DFT results

HfCoGa5 in P4/mmm, on the lattice of YCoGa5 by DFT-PBE -> mean NN distance 2.635 Å, average Hf-site bond length (12 nearest neighbors) 2.976 Å
Pd2Pt3 in I4/mmm by EAM (force field) -> mean atomic volume 14.8 Å3/atom
orthorhombic Ge3SiO8 in Immm, uniaxial strain ∥ [100]: -1.2% by DFT (LDA) -> hole eff. mass (directional harmonic avg.) 1.313 m_e, strain energy 1.964 meV per atom, uniaxial stress (tension positive) -6.070 GPa
monoclinic Ag2Cu3Al3 in C2/m, pressure: 6 GPa by LAK -> electronic density of states near the Fermi level (within about 0.2 eV) 0.211 states/eV per atom
tetragonal Sr2NiWO6 by PBE0 (remark: not the ground state) -> calculated energy band gap 4.68 eV [experiment: band gap = 3.17 eV (powder, diffuse reflectance)]
cubic Si3N4 in I-43d, in the unit cell of Ge3N4 by DFT-PBE -> lowest zone-centre optic mode frequency (negative when imaginary) 272.8 cm-1
zinc-blende ScN by MACE-MPA-0 (machine-learned potential) -> Voigt–Reuss–Hill shear modulus 40.68 GPa, Hill-averaged Young's modulus 111.4 GPa, energy relative to the rock-salt phase 299.2 meV per atom, ν_H 0.369, polycrystalline longitudinal sound velocity 7.680 km s⁻¹, polycrystalline transverse sound velocity 3.498 km s⁻¹
rock-salt ScAs in Fm-3m by PET-OMAD-S (machine-learned potential) -> Voigt–Reuss–Hill shear modulus 51.30 GPa, Hill-averaged Young's modulus 129.1 GPa, C11 205.3 GPa, C12 30.86 GPa, C44 35.41 GPa
rhombohedral NiFe in R-3m, uniaxial strain ∥ [11-20]: +2% by MACE-MPA-0 (machine-learned potential) -> mean atomic volume 11.5 Å3/atom [experiment: unstrained NiFe (P4/mmm): volume = 11.49 Å³/atom (diffraction)]
monoclinic InGaO3 in C2/m by DFT-r2SCAN -> calculated energy band gap 1.83 eV [experiment: band gap = 3.3 eV (β-Ga2O3 type, approximate)]
rhombohedral Co3Ni2Si10 in R-3m by GFN1-xTB (tight binding) -> mean atomic volume 14.1 Å3/atom
orthorhombic La2Ni5Cu5 in Amm2, biaxially strained by -4.5% in the (001) plane by DFT-PBE -> distance from Ni to its farthest first-shell neighbor 3.164 Å, ε_zz (z normal to the (001) plane) 5.067 %
Cs2Sn2Cl3Br3 in P-4m2, +2.4% uniaxial strain along [100] by DFT (LDA) -> mean atomic volume 35.2 Å3/atom
tetragonal ScTiN2 in P4/mmm by PET-OMat-S (machine-learned potential) -> C44 160.8 GPa, ν_H 0.213, polycrystalline longitudinal sound velocity 9.592 km s⁻¹, polycrystalline transverse sound velocity 5.792 km s⁻¹, Debye temperature derived from elastic moduli 871.2 K
tetragonal AgCo2Ni in P4mm by WC -> magnetic moment per atom 0.97 μ_B/atom
tetragonal Hf2Nb3N5 in I4/mmm by SevenNet-0 (machine-learned potential) -> mean atomic volume 11.4 Å3/atom
Zr2SSe3 in P-3m1, P-3m1 order with 12% unlike pairs by rev-vdW-DF2 -> energy relative to the P3m1 ordering -0.210 meV per atom
orthorhombic TaVO4 in Cmmm by SevenNet-l3i5 (machine-learned potential) -> mean atomic volume 11.5 Å3/atom
TlAlPAs in R3m by DFT-PBEsol -> mean atomic volume 24.9 Å3/atom
HfZr2NbO8 in P-4m2, -0.75% biaxial strain in the (001) plane by DFT (LDA) (remark: doubtful: the average over energy may be far from the value at the Fermi level itself, and can even change the other way) -> electronic density of states near the Fermi level (within about 0.4 eV) 0.260 states/eV per atom
rhombohedral Mg2SnGeO6 in R3 by DFT-PBEsol (remark: doubtful: it includes the strain energy of another functional's geometry) -> enthalpy of formation -2.19 eV atom⁻¹
tetragonal Li2PdH4 in I4/mmm, +3% biaxial (001) strain at constant perpendicular cell length by HSE06@PBE -> calculated energy band gap 2.48 eV
CdZrH6 in R-3m by SevenNet-l3i5 (machine-learned potential) (remark: without LO-TO splitting) -> maximum zone-center phonon frequency (no LO-TO splitting) 1370 cm-1
K2NiO2 in I4/mmm, -1% biaxial strain in the (001) plane by PET-OMat-S (machine-learned potential) -> strain energy 0.622 meV per atom, mean biaxial stress (tension positive) -0.502 GPa